tetragonal Sn₂Zn₃As₂O₂ (I4/mmm) / GGA-PBEsol / volume: 17 Å³/atom
hexagonal NbB₂ (P6₃/mmc), 8 GPa / RPBE / density of states within about 0.4 eV of the Fermi level: 0.115 states/eV per atom
tetragonal KLaMg₂O₄ (P4/mmm) / HSE06@PBE / calculated band gap: 2.6 eV
tetragonal SnSrTi₂O₆ (P4mm) / PBE+U / hole mass (harmonic mean over directions): 0.683 m_e
Ga₂TeSe, nanosheet, +2% in-plane uniaxial strain perpendicular to the shortest lattice vector, other dimensions fixed / HSE06@PBE / calculated smallest direct gap: 1.849 eV
cubic K₂NiZrO₄ (F4̄3m) / GGA-PBE / volume: 22 Å³/atom
rhombohedral YAlO₃ (R32), [11̄00] axis strained uniaxially by -1.2% / GGA-PBE (remark: doubtful) / hole mass (harmonic mean over directions): 1.680 m_e
monoclinic PbSiCSn (Cm), 0.5 GPa / GGA-PBEsol (remark: doubtful: the cells may differ in a second way, such as a distortion that only some of them made, so their differences needn't come from the stated change) / volume: 20 Å³/atom
orthorhombic NiCuAl (Pmmm) / MACE-MPA-0 (machine-learned potential) (remark: without LO-TO splitting) / highest zone-center phonon: 368 cm-1
tetragonal RuIn₃ (P4₂/mnm), +3.6% (001) biaxial strain / r²SCAN / lattice constant a: 7.283 Å / lattice constant c: 7.009 Å / density: 7.960 g/cm³ / mean distance to the nearest neighbour: 2.709 Å / shortest distance from Ru to its first shell of neighbours: 2.696 Å / longest distance from Ru to its first shell of neighbours: 3.225 Å [expt.: unstrained RuIn3 (P42/mnm): a = 7.003, c = 7.247 Å (diffraction)]
trigonal AlAgCu₂ (P3̄m1) / GGA-PBEsol / calculated band gap: 0.0 eV
tetragonal Co₂Ni₃Si₁₀ (I4/mmm), 6 GPa / WC / density of states within about 0.4 eV of the Fermi level: 0.169 states/eV per atom